| compound | symmetry | case | expt. | method | result |
|---|---|---|---|---|---|
| orthorhombic Bi1 F1 O1 | Pnma | - | Bi1 F1 O1 (P4/nmm): volume = 14.57 Å³/atom (diffraction) | r2SCAN+D4 | average volume per atom 14.4 Å³/atom |
| Pd3Zn | P4/mmm | (110) surface | - | DFT (LDA) | specific surface energy 1.97 J m-2 |